Simulation summary

| compound | space group | case | method | remark | result | measured |
|---|---|---|---|---|---|---|
| VNiSi | P-62m, #189 | - | DFT (PBE) | not the ground state | average DOS within approximately ±0.2 eV of the Fermi level 0.917 states/eV per atom; degree of spin polarisation around EF 19.29 %; max. atomic spin moment ms 0.574 μB | - |
| Ru2Pt | C2/m, #12 | - | DFT (PBE) | - | average DOS within approximately ±0.2 eV of the Fermi level 0.950 states/eV per atom | - |
| HfGeO4 | I-4m2 | - | PET-OMat-S (machine-learned potential) | - | V/N 12.6 Å^3/atom | HfGeO4 (I41/a): volume = 10.34 Å³/atom (diffraction) |
| ordered Ge0.875Si0.125 | P3m1, #156 | - | GFN1-xTB (tight binding) | - | V/N 24.0 Å^3/atom | - |
| PdPtCo2O4 | C2/m, #12 | -1% equibiaxial strain in (010) | SevenNet-l3i5 (machine-learned potential) | - | energy relative to the unstrained structure 2.311 meV/atom; mean biaxial stress (tension positive) -3.450 GPa | - |
| alpha-quartz SiO2 | P3221, #154 | -1% [11-20] uniaxial strain | DFT (PBEsol) | - | energy relative to the unstrained structure 0.417 meV/atom; uniaxial stress (tension positive) -0.683 GPa | - |
| Mn6AgAlC2 | P4/mmm, #123 | - | r2SCAN meta-GGA | doubtful | ΔHf -0.15 eV atom⁻¹ | - |
| orthorhombic NaTaO3 | Pnma | +2% uniaxial strain along [001] | HSE06@PBE | - | calculated minimum direct energy gap 4.306 eV | unstrained NaTaO3 (orthorhombic perovskite, Pnma): band gap = 4.0 eV |
| Ge3SiO8 | P2/m | - | HSE06@PBE | - | calculated bandgap energy 4.12 eV | - |
| Ru2CuAl5 | Pmm2, #25 | - | DFT (PBE) | - | average DOS within approximately ±0.2 eV of the Fermi level 0.301 states/eV per atom | - |
| Co4N | Pm-3m, #221 | - | r2SCAN meta-GGA | - | average DOS within approximately ±0.2 eV of the Fermi level 0.991 states/eV per atom; degree of spin polarisation around EF -79.83 %; max. atomic spin moment ms 2.074 μB | Co4N (Pm-3m): ordered moment = 1.75 μB (film, for Co, 17 K, polarised neutron reflectivity at 0.5 T) |
| ScCd2 | P6/mmm, #191 | 3 GPa | SevenNet-0 (machine-learned potential) | - | lowest zone-center optical phonon frequency (negative if imaginary) 44.47 cm^-1 | - |